Simulation summary

Crystal & Space group & Case & Theory & Remark & Result & experiment \\
\hline
PtNi2 & Immm & - & r2SCAN & - & magnetic moment 0.65 μB/atom & - \\
kagome Sn₆Mn₆Lu & - & - & PBEsol & - & density 9.233 g/cm³; mean distance to the nearest neighbour 2.716 Å; lattice constant a 5.353 Å; lattice constant c 8.818 Å; mean distance from the Mn site to its 10 nearest neighbours 2.703 Å & a = 5.508, c = 8.989 Å (powder X-ray diffraction) \\
SnIn₂Au₃ & C2/m & - & PBE+D3 & - & density of states within about 0.2 eV of the Fermi level 0.295 states/eV per atom & - \\
Sn₃GeSi₂N₈ & C2 & -0.8% [010] uniaxial strain & PBE & - & longest distance from Ge to its first shell of neighbours 1.911 Å; mean transverse strain 0.315 % & - \\
Suzuki-type MgLi₆Cl₈ & Fm-3m & - & PET-MAD-S 1.6 (machine-learned potential) & - & volume 18.1 Å³/atom & - \\
VMoS₄ & P-6m2 & - & optB88-vdW & - & density of states within about 0.2 eV of the Fermi level 0.287 states/eV per atom; spin polarisation near the Fermi level -40.57 %; largest spin moment on one atom 0.772 μB & - \\
Cu₂PBr & P-6m2 & - & LDA & doubtful: it includes the strain energy of another functional's geometry & formation energy 0.10 eV/atom & - \\
Al3GaO6 & Cm & +3% biaxial strain in the (010) plane & PBE & - & longest distance from O to its first shell of neighbours 2.115 Å; strain normal to the (010) plane -1.302 % & - \\
LaB12Pb & P4/mmm & - & LDA & - & calculated band gap 0.00 eV & - \\
NbTa₅ & Pmmm & - & PBE & - & density of states within about 0.2 eV of the Fermi level 1.169 states/eV per atom & - \\
GaCr₃P & Pm-3m & - & LDA & without LO-TO splitting & highest zone-center phonon 656 cm-1 & - \\
Na₂GeO₃ & Cmc2₁ & pressure: 15 GPa & mBJ & - & calculated band gap 6.40 eV & - \\
ScCu4Al8 & I4/mmm & - & rev-vdW-DF2 & - & formation energy -0.27 eV/atom & - \\
Hg₂STe & P3m1 & at the lattice parameters of Cd₂STe & PBEsol & - & bulk modulus 53 GPa & - \\
4H-SiC & P63mc & at 12 GPa, started as P63mc (form 1) & non-SCC DFTB (tight binding) & - & volume 10.0 Å³/atom & SiC (R3m) at ambient pressure: volume 10.36 Å³/atom (diffraction) \\
TaSbO5 & I4mm & at 20 GPa & HSE06 & - & calculated band gap 2.96 eV & - \\
MgPb₂S₂Se & P-3m1 & biaxially strained by +3% in the (0001) plane, cell otherwise fixed & PBE0 & - & calculated smallest direct gap 1.925 eV & - \\
Ga₂CuInO₄ & P-6m2 & - & PBE & - & formation energy -1.34 eV/atom & - \\
cubic perovskite TiMgO₃ & - & - & SCAN & - & shear modulus (Hill average) 99.89 GPa; Young's modulus (Hill average) 257.7 GPa; elastic constant C11 386.0 GPa; elastic constant C12 113.8 GPa; elastic constant C44 81.07 GPa & - \\
RhCo3 & P-6m2 & at 10 GPa & CHGNet 0.3.0 (machine-learned potential) & - & volume 11.4 Å³/atom & - \\
cubic ScN & - & biaxially strained by +2% in the (001) plane, cell otherwise fixed & PBE & - & mean distance to the nearest neighbour 2.259 Å; shortest distance from N to its first shell of neighbours 2.259 Å; longest distance from N to its first shell of neighbours 2.304 Å & - \\
Pd₃Ti₃GeSi₂ & P-62m & pressure: 12 GPa & PBEsol & - & lattice constant a 6.296 Å; lattice constant c 3.657 Å; density 7.824 g/cm³; mean distance to the nearest neighbour 2.457 Å; mean distance from the Pd site to its 12 nearest neighbours 2.712 Å & - \\
MgZn4S5 & R3m & +1.5% biaxial strain in the (0001) plane & PBE+D3 & - & hole mass (harmonic mean over directions) 0.489 m_e & - \\
Sc2InN3 & Immm & -3.6% uniaxial strain along [100], other dimensions held & AM05 & - & electron effective mass 0.39 m_e & - \\
WCrN₂ & P-6m2 & - & PBEsol & - & density of states within about 0.4 eV of the Fermi level 0.767 states/eV per atom & - \\
GeSe & - & 2D form, uniaxial strain εxx = +2.4%, x ∥ shortest lattice vector & PBEsol & - & ionization potential 4.43 eV & - \\
NbTaLi₂O₆ & Amm2 & biaxially strained by +4.5% in the (100) plane, cell otherwise fixed & PBE & - & energy relative to the unstrained cell 19.33 meV/atom; mean in-plane stress, positive in tension 4.566 GPa & - \\
Ni3Pd & C2/m & - & EAM (force field) & - & bulk modulus 156 GPa & - \\
Bi₂Hg₃S₂Cl₈ & C2/m & - & PBE+D3 & doubtful & hole mass (harmonic mean over directions) 3.895 m_e & - \\
TaTi3Si4 & Pmmm & +4.5% biaxial strain in the (001) plane, other dimensions held & PBE & - & calculated band gap 0.00 eV & - \\
orthorhombic SiS₂ & - & - & PBE+D3(BJ) & - & electron effective mass 0.92 m_e & - \\
AgCdN & P-6m2 & - & PBEsol & - & density of states within about 0.2 eV of the Fermi level 0.082 states/eV per atom; shear modulus (Hill average) 21.35 GPa; Young's modulus (Hill average) 59.50 GPa; elastic constant C11 112.4 GPa; elastic constant C12 91.07 GPa; elastic constant C13 48.11 GPa & - \\